DFT results

cubic BaSnO3 [Pm-3m], Zn substituting for Sn, 1 in 8 by r2SCAN => computed largest spacing between adjacent energy levels near the Fermi level 1.908 eV, computed E_LUMO − E_HOMO 0.000 eV; vs observed: undoped BaSnO3 (Pm-3m): band gap = 3.15 eV (powder, diffuse reflectance)
NbZr2HfN4(11-20) [R-3m], 8.0 Å film by r2SCAN => E_surf 2.74 J/m2
VCsS2(100) [C2/c], 10.2 Å film by MS1 => E_vac − EF 3.01 eV
GeSi8C [Cm], point defect Ge_{Si}⁰ (site 3 of 8), 60-atom cell, from the pure elements by r2SCAN => energy of formation 0.07 eV
MnFeAs [P-62m], (10-10) surface, 10.7 Å film by HSE06 => density of states within about 0.2 eV of the Fermi energy 0.328 states/eV per atom, degree of spin polarisation around EF -11.78 %, max. atomic spin moment ms 3.989 μ_B
Mo5V6Ti, thin film exposing the (010) face, about 13 Å thick ({110} on the underlying cubic axes) by r2SCAN => E_vac − EF 4.77 eV
BeMnTe2 [Cm] by LDA (remark: not the ground state; doubtful: it includes the strain energy of another functional's geometry) => energy relative to the composition-weighted average of BeTe and MnTe in their F-43m forms 8.160 meV atom⁻¹
Pt3SeS3Te2 [P3m1], neutral Li interstitial, 36-atom cell by SG4 => density of states within about 0.4 eV of the Fermi energy 0.330 states/eV per atom
AlInSrGe2 [P3m1] by OFR2 => density of states within about 0.2 eV of the Fermi energy 0.095 states/eV per atom
Al8Mo2Nb(100) [C2/m], 4.5 Å film by HSE12s => E_vac − EF 4.12 eV
Ca2CdSbBi [Cmc2_1], point defect Vac_{Cd}⁰, 30-atom cell by r2SCAN => average displacement of first-nearest-neighbor atoms away from the defect site -0.090 Å, largest host-atom relaxation distance 0.353 Å
AuLa2Ge [P4/mmm] by MACE-MPA-0 (machine-learned potential) (remark: without LO-TO splitting) => top zone-centre optical mode 121 cm^-1
zircon-type VScO4, point defect Hf_{V}, 1 in 8 by r²SCAN+rVV10 => total spin magnetic moment of the cell 1 μ_B, max. atomic spin moment ms 0.130 μ_B
Pd7CuP2 [I4/mmm], (100) surface, 7.8 Å film by PBEsol => density of states within about 0.2 eV of the Fermi energy 0.528 states/eV per atom
SrAgIn2 [Cmcm], neutral Ag vacancy, 32-atom cell by r2SCAN => density of states within about 0.4 eV of the Fermi energy 0.387 states/eV per atom
ScPt5Zn4 [P4/mmm], (110) surface, 6.1 Å film by PBEsol (remark: doubtful) => density of states within about 0.2 eV of the Fermi energy 0.387 states/eV per atom
InAg3Mg2 [Cmmm] by HSE06 => density of states within about 0.4 eV of the Fermi energy 0.212 states/eV per atom
Ag2BaO2 [I4_1/amd] by PBEsol+D3(BJ) => computed VBM–CBM gap 1.73 eV
Sn2V, thin film exposing the (0001) face, about 7 Å thick by HSE12s => density of states within about 0.2 eV of the Fermi energy 0.428 states/eV per atom, degree of spin polarisation around EF -28.63 %, max. atomic spin moment ms 2.822 μ_B
Pt3SSe3Te2 [Cm] by PET-OMAD-S (machine-learned potential) => VRH shear modulus G 28.45 GPa, Young's modulus (Voigt–Reuss–Hill average) 73.46 GPa, ν (Hill average) 0.291, polycrystalline longitudinal sound velocity 3.157 km s⁻¹, transverse acoustic velocity vT in polycrystalline form 1.714 km s⁻¹, Debye temperature derived from elastic moduli 205.9 K
Ru4CoNi3Al8 [I4/mmm] by PBEsol => ΔHf -0.71 eV/atom
YLaNa2Se4 [P2/m], point defect Vac_{Na}⁰ (site 2 of 2), 32-atom cell, from the pure elements by PBEsol => energy of formation 3.34 eV
TiCaF6 [Fm-3m] by LDA (remark: doubtful: it includes the strain energy of another functional's geometry) => ΔHf -3.82 eV/atom
Pd4La3Ge4 [C2/m], point defect As_{Ge} (5-fold site), 1 in 12 by HSE06 => density of states within about 0.4 eV of the Fermi energy 0.494 states/eV per atom